- NbRh (P2/m): HSE06 density of states within about 0.4 eV of the Fermi level 0.738 states/eV per atom
- bismuth sulfide iodide (C2/m): HSE06+D3(BJ) computed band gap 2.12 eV [measured: BiSI (Pnma): optical gap = 1.64 eV (optical absorption)]
- Cu5Ge (Cmmm): HSE06 volume 12.5 Å³/atom
- magnesium germanium arsenide (Pna21): r2SCAN+rVV10 volume 24.5 Å³/atom
- BaSrSi (Pnma): r²SCAN bulk modulus 29 GPa
- Mo3Nb (Cmcm), on the lattice of Ta3Nb: r²SCAN mean distance to the nearest neighbour 2.849 Å, mean distance from the Mo site to its 8 nearest neighbours 2.860 Å
- ordered HgSe0.75Te0.25 (Cm): PBEsol lowest optical phonon at the zone centre (negative if imaginary) 16.29 cm⁻¹
- MgZrIrIn (F-43m): LDA formation energy -0.53 eV/atom
- MgZnAl4O8 (R3m): r²SCAN volume 9.4 Å³/atom
- KBiSe2 (R3m): DD-RSH-CAM computed smallest direct gap 2.152 eV [measured: KBiSe2 (alloy, Fm-3m): band gap = 0.84 eV (diffuse reflectance)]
- Ga3AsSb2 (P3m1), at 8 GPa: r2SCAN+SOC density of states within about 0.2 eV of the Fermi level 0.011 states/eV per atom
- Hf2ThO3I6 (Cm): HSE06+D3(BJ) electron effective mass 0.46 m_e
- CsRbS (F-43m): r²SCAN (remark: doubtful) hole mass (harmonic mean over directions) 2.450 m_e
- HfTiPtS6 (P3m1): r2SCAN+rVV10+SOC volume 20.3 Å³/atom
- BaCa2Zn2 (Cmmm): r²SCAN (remark: without LO-TO splitting) highest zone-center phonon 172 cm-1
- TiCu4 (I4/m): r²SCAN (remark: without LO-TO splitting) highest zone-center phonon 277 cm-1
- CdHgSe2 (Cm): LDA volume 27.8 Å³/atom
- CaAsN (P21/m): PBEsol lowest optical phonon at the zone centre (negative if imaginary) 82.17 cm⁻¹
- PoO2 (Fm-3m): HSE06 lattice constant a 5.425 Å, density 10.03 g/cm³, mean distance to the nearest neighbour 2.349 Å, shortest distance from Po to its first shell of neighbours 2.349 Å, longest distance from Po to its first shell of neighbours 2.349 Å [measured: a = 5.687 Å (α, fluorite), density = 8.9 g/cm³]
- Mg3ZrTi2N6 (C2/m): r2SCAN+rVV10 (remark: doubtful: it includes the strain energy of another functional's geometry) energy of mixing from MgTiN2 and MgZrN2 in the R-3m structure 23.21 meV/atom
- LuPd (Cmcm), on the lattice of YPd: r²SCAN computed band gap 0.00 eV
- ZnGa6SnN8 (P-42m): r²SCAN (remark: without LO-TO splitting) highest zone-center phonon 726 cm-1
- cubic boron nitride: mTASK computed smallest direct gap 11.03 eV [measured: BN (hexagonal (layered), P63/mmc): smallest direct gap = 6.42 eV (film, 300 K, photocurrent excitation spectroscopy)]
- LaCu5F8 (I-4m2): r²SCAN computed smallest direct gap 1.036 eV